First-principles data

| compound | space group | system | functional | result | experiment |
|---|---|---|---|---|---|
| KScSe2 | R-3m | gap: own, wavelength: 589, thickness: 500 | r2SCAN+rVV10 with independent particles and r2SCAN+rVV10's gap, at long wavelengths | static refractive index in the independent-particle approximation 2.53; Δn(ω→0) in the IPA 0.216 | - |
| Be2ThB2O7 | Pmn21 | - | r²SCAN | static dielectric constant κ 22.7 | - |
| BaPdH3 | P4/mbm | - | PBEsol | magnetization M 0.00 μB/atom | - |
| KNa2Ag3Sb2 | R-3m | - | r²SCAN | calculated density 4.97 g cm⁻³; E_compound − E_competing phases -20 meV atom⁻¹; cohesive energy per atom 2.48 eV per atom | - |
| Ca3WO6 | P21/c | - | r²SCAN | static dielectric constant κ 23.9 | static permittivity = 15.3 (polycrystal, microwave dielectric measurement) |
| CaPtN | P42/mmc | - | phonons alone in r2SCAN, at 300 K | electron mean free path λ at 300 K (r2SCAN) 30.5 nm | - |
| Ti2BC | Cmcm | - | PBEsol, Reuss's bound at 300 K | bulk modulus in the Reuss approximation at 300 K calculated with the PBEsol functional 220 GPa | - |
| LiAl2 | I4/mmm | - | PBE | calculated density 2.02 g cm⁻³; E_compound − E_competing phases 32 meV atom⁻¹; cohesive energy per atom 2.92 eV per atom; DOS at E_F 0.33 per eV per atom | - |
| CsRe2P2 | I4/mmm | - | r2SCAN+rVV10 | V/N 22.2 Å^3/atom | - |
| LuCu2Si2 | I4/mmm | - | PBEsol | 300 K nanowire resistivity for a square cross section 8 nm on a side 30.9 μΩ cm | - |
| LaRh2Sn2 | P4/nmm | - | PBEsol | E_form -0.75 eV per atom | - |
| SmOBr | P4/nmm | temperature: 300 | r2SCAN+rVV10 | maximum over directions of the lattice thermal conductivity (LTC) at 300 K using r²SCAN with a dispersion correction 9.1 W/m-K; direction-averaged phonon thermal conductivity of the isotopically pure crystal at 300 K from the Boltzmann transport equation with r2SCAN 6.63 W/m-K; relative weight of four-phonon processes in the scattering of heat-conducting phonons at 300 K (r2SCAN Boltzmann transport) 9 %; thermal-conductivity-weighted median phonon mean free path at 300 K from r2SCAN BTE calculations 20.1 nm | - |
| ZnHf(BO3)2 | R-3 | - | PBEsol | constant-volume pressure rise per kelvin at 300 K from DFT-PBEsol 3.24 MPa/K; abs(mean α_L) (PBEsol, 300 K) 7.1 10⁻⁶/K | - |
| SmZn | Pm-3m | - | PBEsol, at 300 K with vibrations | mean atomic volume at T = 300 K from the PBEsol functional with lattice vibrations 23.02 Å^3/atom | volume = 23.76 Å³/atom (diffraction) |
| LaPtP | P63/mmc | - | phonons alone in PBEsol, at 300 K | 300 K mean free path of conduction electrons 6.6 nm | - |
| ThGa | Cmcm | - | r²SCAN | calculated density 9.70 g cm⁻³; cohesive energy per atom 4.99 eV per atom | - |
| VNi4P16 | C2/c | - | r²SCAN | spectral width of the hyperbolic region 0.00 eV; chroma C* 2; L* 77; color coordinate a* -1; CIELAB b* 1; flat-surface solar absorptance 49 % | - |
| BeO | Pnnm | - | r²SCAN | magnetization M 0.00 μB/atom | - |
| PtGaO2 | R-3m | - | r²SCAN | V/N 11.2 Å^3/atom | - |
| KAlSiO4 | I-4 | - | r²SCAN | electronic dielectric constant 2.28; lowest optical phonon frequency 95 cm^-1; highest phonon frequency at Γ with the non-analytical term correction 1116 cm^-1; Pekar factor 1/ε_∞ − 1/ε_0 0.255 | - |
| lithium fluoride | - | - | r²SCAN | static dielectric constant κ 8.5 | static permittivity = 9 (298 K, dc) |
| La2AcIn | P4/mmm | - | anisotropic Eliashberg theory in r2SCAN | superconducting transition temperature from anisotropic Eliashberg theory with the r2SCAN functional 12.8 K | - |
| Ca2WO5 | C2/c | - | r²SCAN | E_form -2.95 eV per atom | - |
| calcite (calcium carbonate) | - | - | HSE06 | theoretical minimum direct band gap 7.36 eV; calculated density 2.68 g cm⁻³ | density = 2.71 g/cm³ (trigonal (marble)) |
| Zn3(BO3)As | R3c | - | r²SCAN | V/N 13.5 Å^3/atom | - |
| Ti6Ru5Cu4 | I4/mmm | - | r²SCAN | degree of current spin polarization (negative when minority-spin dominated) 0.0 %; lowest intraband plasma frequency over all polarization directions 1.71 eV; ω_p (maximum over directions) 3.96 eV; ρλ figure of merit 18.9 10⁻¹⁶ Ω m²; ρ_0λ along the optimal transport axis 13.8 10⁻¹⁶ Ω m²; resistivity × electron MFP, worst axis 72.0 10⁻¹⁶ Ω m² | - |
| NaCu3Se2 | C2/m | temperature: 300, doping: 18 | a constant relaxation time in r2SCAN with spin-orbit coupling | constant-τ Seebeck coefficient α (n-type, carrier concentration 10¹⁸/cm³, 300 K) -155 uV/K | - |
| Rb6Cd8O11 | P21/c | - | r²SCAN | V/N 18.9 Å^3/atom | - |
| Be2C | Fm-3m | - | r²SCAN | calculated density 2.46 g cm⁻³; E_compound − E_competing phases -273 meV atom⁻¹; cohesive energy per atom 5.35 eV per atom | density = 2.44 g/cm³ (X-ray), cohesive energy = 5.12 eV per atom (cubic, atomization energy from thermochemical data at 298 K) |
| Li2Si4O9 | R-3 | - | r2SCAN+rVV10 | theoretical energy band gap 5.96 eV | - |
| Zr2TlN | P63/mmc | - | PBEsol | electrical resistivity due to phonon scattering at 300 K along the least resistive direction 34.40 μΩ cm; electrical resistivity anisotropy ratio (max/min) 1.01; ρ_ph(77 K) from Ziman's resistivity formula 4.61 μΩ cm; temperature coefficient of the phonon-limited resistivity at 300 K 0.39 % per K; electron momentum relaxation time at 300 K (Drude model) 12.3 fs; Drude plasma frequency ω_p from PBEsol 3.39 eV | - |
| KPt7(CN)15 | C2 | - | r²SCAN | V/N 18.3 Å^3/atom | - |